Ba2TaN3 (space group C2/c, monoclinic) | MACE-MPA-0 (machine-learned potential) | atomic volume 20.6 Å³/atom
HfTi4W (space group Cmmm, orthorhombic) | HISS | atomic volume 17.9 Å³/atom
ZrTiTa3Si4 (space group P2_1, monoclinic) | HSE | atomic volume 16.0 Å³/atom
Ni3RhAl8 (space group Pm-3m, cubic) | mBEEF | atomic volume 15.2 Å³/atom
AgCdAlTe3 (space group Cm, monoclinic) | HSE | atomic volume 32.4 Å³/atom
Cs2AuBr7 (space group I4/mmm, tetragonal) | PET-OMAD-S+D3(BJ) (machine-learned potential) | atomic volume 33.2 Å³/atom
Hf5CN4 (space group I4/mmm) | PET-OMAD-S (machine-learned potential) | atomic volume 11.5 Å³/atom
Hf2AlC MAX phase (space group P63/mmc) | MACE-MPA-0 (machine-learned potential) | atomic volume 16.6 Å³/atom
Ba2ThAg2Se5 (space group C2/m) | r2SCAN+D3(BJ) | atomic volume 28.5 Å³/atom
HfZr2N (space group R-3m, rhombohedral) | GGA-PBEsol | atomic volume 17.3 Å³/atom
VRu2Ga (space group Fm-3m) | r²SCAN | atomic volume 13.3 Å³/atom
Y6PbGeC2 (space group Fm-3m) | GGA-PBEsol | atomic volume 22.3 Å³/atom
Bi3Sb2S (space group C2/m) | PET-OMat-S (machine-learned potential) | atomic volume 30.5 Å³/atom
Zr2Al (space group Cmcm) | HSE | atomic volume 20.5 Å³/atom
Ba2LiAg3InGe3 (space group P-4m2, tetragonal) | r²SCAN | atomic volume 23.8 Å³/atom
BaMgSi (space group Pnma) | MACE-MPA-0 (machine-learned potential) | atomic volume 28.1 Å³/atom; vs experimental value: BaMgSi (P4/nmm): volume = 27.88 Å³/atom (diffraction)
InHf2Zr3N4 (space group C2/m, monoclinic) | r²SCAN | atomic volume 14.6 Å³/atom
FePd3Pt (space group Cm) | GGA-PBEsol | atomic volume 14.2 Å³/atom
ordered Ta0.5Nb0.5W0.5Mo0.5 (space group F-43m, cubic) | GGA-PBEsol | atomic volume 16.4 Å³/atom
BaHBr2 (space group P2/m, monoclinic) | GGA-PBEsol | atomic volume 27.6 Å³/atom
Rh3Sn (space group Pm-3m, cubic) | GGA-PBEsol | atomic volume 14.9 Å³/atom
ordered Hf0.75Ti0.25O2 (space group Immm, orthorhombic) | SevenNet-l3i5 (machine-learned potential) | atomic volume 12.2 Å³/atom
Mg5Zr2Ta2 (space group Immm, orthorhombic) | r²SCAN | atomic volume 21.3 Å³/atom
Ba2CaLaTe4 (space group P2/m) | BEEF-vdW | atomic volume 39.0 Å³/atom